HSE06 predicts that YBO2Se (Cmc21) has a calculated band gap Eg of 3.35 eV. In the lab, it shows a band gap of 3.45 eV (optical).

PET-MAD-S 1.6 (machine-learned potential) gives Ba2IrPdIn4 (Amm2) a volume per atom of 26.6 Å³/atom.

MACE-MPA-0 (machine-learned potential) predicts that Mn6In3GaAl2 (Cm) (remark: doubtful: it relaxed to a cell whose proportions differ from the given one's by over 8%) has a modulus of rigidity (Hill average) of 34.60 GPa, an aggregate Young's modulus Y (VRH) of 92.41 GPa, an ω_max(Γ) of the simulation cell of 279.2 cm⁻¹, a ΔE_mix vs. Cmmm Mn3Ga2Al and Cmmm Mn3In2Al of 18.11 meV/atom, a Voigt-Reuss-Hill Poisson ratio ν_VRH of 0.336 and a longitudinal sound velocity vl (polycrystalline) of 4.429 km s⁻¹.

PBEsol gives the (100) surface of CaPSe3 (P21/c) (11.3 Å film) a surface formation energy of 0.25 J/m².

PBEsol predicts that the (11-20) surface of Sc2PAs (P63/mmc) (3.8 Å film) has an EA of 4.43 eV.

PET-MAD-S 1.6 (machine-learned potential) predicts that a neutral F interstitial (F_i) in LaSe2 (C2/m) (24-atom cell, Se-rich) has a defect formation energy of -2.85 eV.

HISS+SOC gives a (111) thin film of Mg8SiSn3 (about 12 Å thick, with Zn for the outermost Mg) a calculated minimum direct band gap of 0.227 eV.

LDA predicts that P substituting for N (site 2 of 3) in Ti6V2CN3 (Cm) (11.1% P) has a D(E) averaged from about 0.4 eV below to about 0.4 eV above EF of 0.673 states/eV per atom.

GAM predicts that Se substituting for Br in a sheet of CdMn2Br6 (1 in 24) has a total spin magnetic moment of the cell of 39 Bohr magnetons and a maximum local spin moment of 4.528 Bohr magnetons.

r2SCAN gives the (001) surface of ScNiAl2 (Cmcm) (13.3 Å film) an average nearest-neighbour interatomic distance of 2.458 Å, a z_max − z_min of the slab's atomic positions of 12.45 Å and a shortest interatomic distance of 2.376 Å.

r2SCAN gives a Sn-on-In substitution (Sn_In) in InGa3Al2As6 (P1) (1 in 4) (remark: doubtful) a substitution energy E_sub of 1.23 eV.

PBEsol predicts that Y5Bi4Sb (Immm) has a D(E) averaged from about 0.4 eV below to about 0.4 eV above EF of 0.178 states/eV per atom.

sX-LDA gives an isolated sheet of WSTe (Pm) (2 layers) a me* of 0.43 m_e.

HSE06 gives Ge7Si4C (Cm) a D(E) averaged from about 0.4 eV below to about 0.4 eV above EF of 0.038 states/eV per atom.

vdW-DF2 predicts that a sheet of In2Ga2S3Te3 (remark: doubtful) has an ionization energy of 5.06 eV.

r2SCAN gives PtAuB2 (F222) (remark: doubtful: two programs disagree under PBEsol) a theoretical density of 12.18 g/cm³.

HSE06 predicts that an O-on-N substitution (O_N) (site 2 of 6) in TaW4MoN6 (P3m1) (1 in 24) (remark: doubtful: the cell isn't fully relaxed) has a D(E) averaged from about 0.4 eV below to about 0.4 eV above EF of 0.491 states/eV per atom.

r2SCAN+SOC predicts that a (11-20) slab of AgInSn (R3m) (6.7 Å film) (remark: doubtful: it includes the strain energy of another functional's geometry) has a surface formation energy of 0.31 J/m².

HSE12s predicts that the (11-20) surface of BaMgCu2 (R-3m) (9.0 Å film) has a D(E) averaged from about 0.2 eV below to about 0.2 eV above EF of 0.521 states/eV per atom.

PBEsol0 gives a Cl-on-F substitution (Cl_F) (site 3 of 3) in In2F3 (P-1) (1 in 18) (remark: doubtful: it relaxed to a cell whose proportions differ from the given one's by over 8%) a calculated largest energy gap near the Fermi level of 2.499 eV and a calculated energy separation between the highest filled and lowest empty states of 2.499 eV.

mBEEF gives a (100) slab of Rb2HgGeSe4 (I-4) (15.5 Å film) an ionization energy of 5.64 eV.

PBEsol predicts that a Co-on-Rh substitution (Co_Rh) in Y3RhZn2 (P4/mmm) (1 in 4) has a D(E) averaged from about 0.4 eV below to about 0.4 eV above EF of 0.736 states/eV per atom, a spin polarisation near the Fermi level of -1.02 %, a total spin magnetic moment of the cell of 0.112 Bohr magnetons and a maximum local spin moment of 0.202 Bohr magnetons.

r2SCAN+SOC predicts that a (110) slab of HfTi2V2N5 (I4/mmm) (6.3 Å film) has a D(E) averaged from about 0.2 eV below to about 0.2 eV above EF of 0.648 states/eV per atom.

HSEsol predicts that the (10-11) surface of PtAg (R-3m) (4.8 Å film) has a D(E) averaged from about 0.2 eV below to about 0.2 eV above EF of 0.601 states/eV per atom.

PBEsol gives a (100) thin film of HfMo2Ga2 (about 10 Å thick (on the ordered crystal's own axes), with Sn for the outermost Ga) a D(E) averaged from about 0.2 eV below to about 0.2 eV above EF of 0.762 states/eV per atom.

HSE12 gives the (11-20) surface of In4P3As (R3m) (4.2 Å film) (remark: doubtful: it includes the strain energy of another functional's geometry) a surface formation energy of 0.53 J/m².

LDA gives CrRh5 (Cm) (remark: doubtful: it includes the strain energy of another functional's geometry) a formation energy from the elements of -0.06 eV/atom.

HSEsol gives the (001) surface of CrCu8 (I4/mmm) (3.6 Å film) a calculated band gap Eg of 0.00 eV.

r2SCAN predicts that Hf substituting for V in VPt4 (C2/m) (1 in 6) has a substitution energy E_sub of -1.75 eV.

r2SCAN+D4 predicts that BiSbTe3 (Pmn21) (remark: doubtful) has a me* of 0.23 m_e.

rev-vdW-DF2 gives Sn2TiTe6 (P-31m) a D(E) averaged from about 0.4 eV below to about 0.4 eV above EF of 0.795 states/eV per atom.

MACE-MPA-0 (machine-learned potential) predicts that a S-on-O substitution (S_O) (6-fold site) in Ca6SnO8 (Fm-3m) (1 in 16) has a substitution energy E_sub of 3.64 eV.